Computed values

Task: estimate the an optimally tuned hybrid (PBE-based) result for MgHfF6 (Fm-3m).
Answer: tuned fraction of short-range exact exchange 46.4 % and Wannier spread Ω of the orbital used for tuning 0.58 Å²

Q: What does r2SCAN+rVV10 give for YCuS2 (R-3m)?
A: The volume per atom is 18.8 A^3/atom.
In the lab, YCuS2 (Pnma) shows a volume of 21.06 Å³/atom (diffraction).

Task: estimate the r²SCAN result for LiGd4O2N3 (P3m1).
Answer: ρ 7.98 g/cm3, energy relative to the most stable decomposition products 38 meV atom⁻¹ and cohesive energy of the solid 6.03 eV per atom

Q: What does HSE give for RaHfO3 (Pm-3m)?
A: The formation energy per atom is -3.36 eV per atom.

Q: What does r²SCAN give for NaLiHgO2 (P4/nmm)?
A: The formation energy per atom is -1.34 eV per atom.

Q: What does GGA-PBE give for Rb2CuTaS4 (Fddd)?
A: The net spin moment is 0.00 μB per atom.

Q: What does r2SCAN+rVV10 give for Ca3MnAgBi3 (Cc)?
A: The volume per atom is 28.4 A^3/atom.

Task: estimate the GGA-PBE result for TbPt2Ge (Pnma).
Answer: shear modulus of elasticity 46.8 GPa and Young's modulus (Y) 126 GPa

Q: What does r2SCAN+rVV10 give for Cs2AgVS4 (Fddd)?
A: The ρ is 3.79 g/cm3, the energy relative to the most stable decomposition products is -40 meV atom⁻¹ and the cohesive energy of the solid is 3.91 eV per atom.

Task: estimate the HSE result for CaTiO3 (P63/mmc).
Answer: theoretical band gap E_g 3.17 eV
In the lab, CaTiO3 (Pnma) shows a band gap of 3.4 eV (single crystal).

Q: What does HSE give for GeAs2Te4 (R-3m)?
A: The theoretical band gap E_g is 0.43 eV.

Q: What does a learned potential, at 300 K with vibrations, on a structure that the potential relaxed and DFT didn't give for BeB2C2 (Cc)?
A: The finite-temperature volume V at room temperature (MLIP, vibrations included) is 7.90 A^3/atom.

Task: estimate the r2SCAN+rVV10 result for CsInTe3 (P21/c).
Answer: volume per atom 41.8 A^3/atom

Task: estimate the r2SCAN+rVV10 result for CsRbNaP (F-43m).
Answer: net spin moment 0.00 μB per atom

Q: What does r²SCAN give for chalcopyrite InGaP2 (I-42d)?
A: The theoretical band gap E_g is 1.59 eV.
In experiments on InGaP2 (phase not stated), the band gap is 1.83 eV (p-type).

Q: What does HSE give for AgNiF3 (R-3)?
A: The electronic band gap at the HSE06 level is 3.50 eV.

Q: What does r²SCAN give for NdTc2Si2 (I4/mmm) (non-spin-polarized)?
A: The volume per atom is 17.8 A^3/atom.

Q: What does r2SCAN (on a learned potential's structures, which DFT didn't relax again where its forces were small, with any size correction from that potential's own relaxations) give for NaUOsO6 (P21) (ion: Na, by: vacancy, directions: 1)?
A: The Na migration energy E_m (vacancy mechanism) is 1.89 eV.

Task: estimate the r²SCAN result for Ca2Pd2Cd (Immm).
Answer: ρ 5.95 g/cm3, energy relative to the most stable decomposition products -37 meV atom⁻¹, cohesive energy of the solid 3.36 eV per atom and density of states at the Fermi level 0.40 per eV per atom

Q: What does GGA-PBE give for V3RhB4 (Pmmm)?
A: The bulk modulus is 264 GPa.

Q: What does HSE give for NaMnMoN3 (Cc)?
A: The theoretical band gap E_g is 1.99 eV.

Q: What does r²SCAN give for Li2ZnSiO4 (I-42m)?
A: The theoretical min. direct gap is 4.88 eV.

Task: estimate the r²SCAN result for La6Co13Sn (I4/mcm).
Answer: volume per atom 19.0 A^3/atom

Task: estimate the GGA-PBE result for LiTi5Sn3 (P-62m).
Answer: ρ 6.06 g/cm3, energy relative to the most stable decomposition products 32 meV atom⁻¹, cohesive energy of the solid 4.49 eV per atom and density of states at the Fermi level 1.09 per eV per atom

Q: What does r2SCAN+rVV10 give for LaSbAs (C2/m)?
A: The net spin moment is 0.00 μB per atom.

Task: estimate the r2SCAN+rVV10 result for Y(OH)Se (P3m1).
Answer: volume per atom 14.7 A^3/atom

Q: What does HSE give for LiAgIn2Se4 (I-4)?
A: The theoretical band gap E_g is 1.81 eV.

Q: What does r²SCAN give for Sc2Hf2Ru7As6 (Fmmm)?
A: The largest atomic magnetic moment is 0.21 Bohr magnetons, the net magnetization is 0.07 T, the abs((N_↑ − N_↓)/(N_↑ + N_↓)) at E_F is 19 % and the ferromagnetic stabilization energy relative to the lowest competing magnetic order is 4.5 meV per magnetic atom.

Task: estimate the GGA-PBE result for Ni4Ga3Al (R3).
Answer: ρ 7.74 g/cm3, energy relative to the most stable decomposition products 6 meV atom⁻¹, cohesive energy of the solid 4.25 eV per atom and density of states at the Fermi level 0.36 per eV per atom

Task: estimate the r2SCAN+rVV10 result for V14Se3S33 (P1).
Answer: volume per atom 20.0 A^3/atom

Q: What does HSE give for PuHf2O6 (P21/c)?
A: The theoretical band gap E_g is 2.81 eV.

Task: estimate the GGA-PBE result for BaCoO2 (P3121).
Answer: volume per atom 16.7 A^3/atom
In experiments on BaCoO2 (P3121), the volume is 16.62 Å³/atom (diffraction).